First-principles data

1. Ba3FeBi2O9 [P-3m1]: PET-OMat-S (machine-learned potential) (remark: without LO-TO splitting) highest Γ-point phonon frequency 605 1/cm
2. Al3PAs2 [I-4m2], +1.6% (110) biaxial strain: DFT-PBEsol (remark: without LO-TO splitting) highest Γ-point phonon frequency 418 1/cm
3. Ru2Ge [P-62m]: DFT-PBEsol (remark: without LO-TO splitting) highest Γ-point phonon frequency 331 1/cm
4. SrSc2TiO6 [P-3m1]: DFT (LDA) (remark: without LO-TO splitting) highest Γ-point phonon frequency 805 1/cm
5. TiRuSi [Pnma]: DFT (r2SCAN) (remark: without LO-TO splitting) highest Γ-point phonon frequency 439 1/cm
6. AgAlS2 [Pna21]: DFT-PBEsol (remark: without LO-TO splitting) highest Γ-point phonon frequency 452 1/cm
7. P2S3 [Pnma]: PET-OMat-S+D3(BJ) (machine-learned potential) (remark: without LO-TO splitting) highest Γ-point phonon frequency 521 1/cm
8. PdTe5 [P2/m]: hybrid DFT (HSE06) (remark: without LO-TO splitting) highest Γ-point phonon frequency 189 1/cm
9. Ga4NP2As [R3m], 6 GPa: DFT (r2SCAN) (remark: without LO-TO splitting) highest Γ-point phonon frequency 613 1/cm
10. Sc3Hf2AlRh6 [Immm], -3.6% (010) biaxial strain: DFT (r2SCAN) (remark: without LO-TO splitting) highest Γ-point phonon frequency 295 1/cm
11. SrMgPO4F [C2/c], fixed CaMgPO4F cell: DFT (r2SCAN) (remark: without LO-TO splitting) highest Γ-point phonon frequency 1094 1/cm
12. MgCdHg4Te6 [P3m1]: DFT (r2SCAN) (remark: without LO-TO splitting) highest Γ-point phonon frequency 255 1/cm
13. Al2STe2 [Imm2]: DFT-PBEsol (remark: without LO-TO splitting) highest Γ-point phonon frequency 461 1/cm
14. ordered Ge0.5Si0.5O2 [Cmmm]: PET-OMAD-S+D3(BJ) (machine-learned potential) (remark: without LO-TO splitting) highest Γ-point phonon frequency 877 1/cm
15. Pt5AlGa [P4/mmm]: PET-OMat-S (machine-learned potential) (remark: without LO-TO splitting) highest Γ-point phonon frequency 233 1/cm
16. Cs2ScCl5 [P4/mmm]: WC (remark: without LO-TO splitting) highest Γ-point phonon frequency 317 1/cm
17. ordered Ge0.5Si4.5C [Pmm2], uniaxial [100] strain of +2.4%, laterally clamped: DFT-PBEsol (remark: without LO-TO splitting) highest Γ-point phonon frequency 593 1/cm
18. AuZn5 [P-62m], 2.5 GPa: PET-OMAD-S (machine-learned potential) (remark: without LO-TO splitting) highest Γ-point phonon frequency 218 1/cm
19. NbMoS3Se [P3m1], ε_[11-20] = -1.5%, uniaxial: rVV10 (remark: without LO-TO splitting) highest Γ-point phonon frequency 401 1/cm
20. Na2Ba2BiSb [P-4m2]: PET-MAD-S 1.6 (machine-learned potential) (remark: without LO-TO splitting) highest Γ-point phonon frequency 153 1/cm
21. TiSnO4 [I-4m2]: PBEsol+U (remark: without LO-TO splitting) highest Γ-point phonon frequency 746 1/cm
22. CrO [P42/mmc]: LDA+U (remark: not the ground state; doubtful; without LO-TO splitting) highest Γ-point phonon frequency 637 1/cm
23. TiV4W [F-43m], +1% (001) biaxial strain: DFT-PBEsol (remark: without LO-TO splitting) highest Γ-point phonon frequency 395 1/cm
24. SrTi2Ir3 [P4/mmm]: DFT-PBEsol (remark: without LO-TO splitting) highest Γ-point phonon frequency 326 1/cm
25. VW [Fd-3m]: DFT-PBEsol (remark: without LO-TO splitting) highest Γ-point phonon frequency 292 1/cm
26. BaTl2S2Se2 [Cccm]: DFT (r2SCAN) (remark: without LO-TO splitting) highest Γ-point phonon frequency 304 1/cm
27. YHBrI [P63mc], 3 GPa: r2SCAN+D3(BJ) (remark: without LO-TO splitting) highest Γ-point phonon frequency 1091 1/cm
28. Mg2Hg3Se3Te2 [R3m], +3% biaxial strain in the (0001) plane: DFT (r2SCAN) (remark: without LO-TO splitting) highest Γ-point phonon frequency 298 1/cm
29. alpha-PbO: DFT (LDA) (remark: without LO-TO splitting) highest Γ-point phonon frequency 443 1/cm
30. RbBeP [P-6m2], fixed RbBeAs cell: DFT-PBEsol (remark: without LO-TO splitting) highest Γ-point phonon frequency 500 1/cm
31. WSeTe [Pm]: r2SCAN+D3(BJ) (remark: without LO-TO splitting) highest Γ-point phonon frequency 283 1/cm
32. Bi2WO6 [Aea2], 4 GPa: DFT (r2SCAN) (remark: without LO-TO splitting) highest Γ-point phonon frequency 1019 1/cm; vs experiment: Bi2WO6 (orthorhombic Aurivillius, Pca21) at ambient pressure: highest zone-centre phonon = 816 cm⁻¹ (powder, 300 K, Raman)